{"formula": "orthorhombic magnesium hydride", "sg": "#62", "xc": "GGA-PBEsol", "density [g/cm³]": 1.801, "mean distance to the nearest neighbour [Å]": 1.987, "lattice constant a [Å]": 5.275, "lattice constant b [Å]": 3.081, "lattice constant c [Å]": 5.972, "mean distance from the Mg site to its 9 nearest neighbours [Å]": 2.116, "observed": "MgH2 (P42/mnm): density 1.45 g/cm³"}
{"formula": "Sn4S3Se5", "sg": "P3m1", "xc": "PBE+D3(BJ)", "density [g/cm³]": 5.796, "mean distance to the nearest neighbour [Å]": 2.738, "lattice constant a [Å]": 3.749, "lattice constant c [Å]": 22.73, "mean distance from the Sn site to its 6 nearest neighbours [Å]": 2.752}
{"formula": "MnFeV2O7", "sg": "C2", "xc": "GGA-PBE", "net magnetic moment [μB per atom]": 0.82}
{"formula": "orthorhombic ordered W0.5Mo0.5O3", "sg": "#25", "case": "-1% biaxial strain in the (010) plane", "xc": "HSE06@PBE", "calculated band gap [eV]": 1.84}
{"formula": "tetragonal SnHfO4", "sg": "#115", "xc": "CHGNet 0.3.0 (machine-learned potential)", "remark": "without LO-TO splitting", "highest zone-center phonon frequency [cm⁻¹]": 611}
{"formula": "rhombohedral Co3Cr", "sg": "#166", "xc": "r²SCAN", "remark": "doubtful: it includes the strain energy of another functional's geometry", "formation energy [eV per atom]": 0.19}
{"formula": "monoclinic Sb6S2Se3Te4", "sg": "#8", "xc": "PET-OMat-S+D3(BJ) (machine-learned potential)", "bulk modulus [GPa]": 31}
{"formula": "tetragonal Ni2NbHf", "sg": "#123", "xc": "GGA-PBEsol", "remark": "without LO-TO splitting", "highest zone-center phonon frequency [cm⁻¹]": 199}
{"formula": "ordered Sn0.5Ge0.5Bi2Te4", "case": "ultrathin sheet", "xc": "HSE06@PBE", "ionization potential [eV]": 5.19}
{"formula": "orthorhombic ordered Hf0.25Zr0.75O2", "sg": "#38", "case": "-4.5% uniaxial strain along [001]", "xc": "GGA-PBE", "volume [Å³ per atom]": 11.1}
{"formula": "2H-tungsten disulfide", "sg": "#194", "case": "+3% biaxial strain in the (0001) plane, other dimensions held", "xc": "GFN1-xTB (tight binding)", "lowest optical phonon at the zone centre (negative if imaginary) [cm⁻¹]": 20.22}
{"formula": "HfTi2O6", "sg": "P-3m1", "xc": "GGA-PBEsol", "density [g/cm³]": 7.105, "mean distance to the nearest neighbour [Å]": 2.048, "lattice constant a [Å]": 3.469, "lattice constant c [Å]": 8.303, "mean distance from the Ti site to its 8 nearest neighbours [Å]": 2.085}
{"formula": "tetragonal FeMnLi2O4", "sg": "#119", "case": "-2% uniaxial strain along [110]", "xc": "GGA-PBE", "mean transverse strain [%]": 0.450}
{"formula": "PtNiO2", "sg": "R-3m", "xc": "LDA", "remark": "not the ground state; doubtful: the smearing may have much effect on the result", "net magnetic moment [μB per atom]": 0.11}
{"formula": "B2 MoTa", "xc": "GGA-PBEsol", "elastic Debye temperature [K]": 333.6}
{"formula": "rhombohedral lanthanum aluminate", "sg": "#167", "xc": "LDA", "volume [Å³ per atom]": 10.6, "observed": "volume 10.85 Å³/atom (diffraction)"}
{"formula": "trigonal Te", "sg": "P3221", "case": "-0.8% biaxial strain in the (0001) plane", "xc": "PET-MAD-S 1.6+D3(BJ) (machine-learned potential)", "lowest optical phonon at the zone centre (negative if imaginary) [cm⁻¹]": 85.08}
{"formula": "monoclinic ordered Sc0.25In0.25Al0.5N", "sg": "#6", "xc": "HSE", "calculated band gap [eV]": 3.45}
{"formula": "ScMn6Sn6", "sg": "P6/mmm", "case": "spins alternating (10-11) planes", "xc": "GGA-PBEsol", "volume [Å³ per atom]": 16.8}
{"formula": "α-cesium lead bromide", "xc": "LDA (VWN)", "hole mass (harmonic mean over directions) [m_e]": 0.170, "observed": "CsPbBr3 (Pnma): hole mass 0.26 m_e (angle-resolved photoelectron spectroscopy)"}
{"formula": "rhombohedral ZnPbTe2", "sg": "#166", "xc": "GGA-PBEsol", "remark": "without LO-TO splitting", "highest zone-center phonon frequency [cm⁻¹]": 119}
{"formula": "orthorhombic LiCH3Se3", "sg": "#33", "xc": "r2SCAN+D3(BJ)", "formation energy [eV per atom]": -0.07}
{"formula": "monoclinic BiNi2AgO4", "sg": "#12", "xc": "r²SCAN", "largest spin moment on one atom [μB]": 1.550}
{"formula": "alpha-GeTe", "sg": "R3m", "case": "+1% uniaxial strain along [11-20]", "xc": "LDA", "remark": "without LO-TO splitting", "highest zone-center phonon frequency [cm⁻¹]": 133, "observed": "unstrained GeTe (rhombohedral, R3m): highest zone-centre phonon 122 cm⁻¹ (A1 mode, Raman)"}
{"formula": "orthorhombic MgCd2S2Se", "sg": "#44", "xc": "GGA-PBE", "hole mass (harmonic mean over directions) [m_e]": 0.403}
{"formula": "monoclinic ZnCd5S5Se", "sg": "#3", "case": "-3% uniaxial strain along [001]", "xc": "HSE06@PBE", "calculated band gap [eV]": 1.94}
{"formula": "tetragonal SnAlPr", "sg": "#109", "case": "+1.5% biaxial strain in the (001) plane", "xc": "GGA-PBE", "net magnetic moment [μB per atom]": 0.82}
{"formula": "orthorhombic Co2K2RbO4", "sg": "#22", "xc": "r²SCAN", "net magnetic moment [μB per atom]": 0.00}
{"formula": "rhombohedral Cd7S6Se", "sg": "#160", "case": "-1.5% biaxial strain in the (0001) plane", "xc": "GGA-PBE", "hole mass (harmonic mean over directions) [m_e]": 0.371, "energy relative to the unstrained cell [meV/atom]": 3.932, "mean in-plane stress, positive in tension [GPa]": -1.405}
{"formula": "half-Heusler BiCoZr", "case": "+0.75% uniaxial strain along [110]", "xc": "LDA", "remark": "without LO-TO splitting", "highest zone-center phonon frequency [cm⁻¹]": 232}
{"formula": "InSe", "sg": "P63/mmc", "xc": "r2SCAN+D3(BJ)", "density of states at the Fermi level [states/eV per atom]": 0.290, "mean Fermi velocity [10⁵ m/s]": 8.317}
{"formula": "rhombohedral gallium(II) sulfide", "sg": "#160", "case": "+1.2% uniaxial strain along [0001]", "xc": "PBEsol+D3(BJ)", "calculated band gap [eV]": 1.39, "observed": "GaS (3-layer polytype, R3m): band gap 2.53 eV (nanostructure, optical)"}